K2TlRhF6 [R3] by DFT-PBEsol -> average volume per atom 17.1 Å³/atom
VCl3 [P-1] by r2SCAN+U -> average volume per atom 24.7 Å³/atom [experimental value: VCl3 (R-3): volume = 22.62 Å³/atom (diffraction)]
K2LiInF6 [R3] by PBE0 -> average volume per atom 16.3 Å³/atom
LiCoPdF6 [Cmmm] by DFT (r2SCAN) -> average volume per atom 11.6 Å³/atom
Hf5Sn2Te3Se9 [Cm] by r2SCAN+rVV10 -> average volume per atom 27.9 Å³/atom
Be2SiO4 [Pnnm] by DFT (r2SCAN) -> average volume per atom 7.3 Å³/atom [experimental value: Be2SiO4 (R-3): volume = 8.85 Å³/atom (diffraction)]
K5PdSb2 [R-3m] by DFT (r2SCAN) -> average volume per atom 36.0 Å³/atom
A-type Gd2O3 by r2SCAN+rVV10 -> average volume per atom 14.0 Å³/atom [experimental value: Gd2O3 (Ia-3): volume = 15.80 Å³/atom (293 K, diffraction)]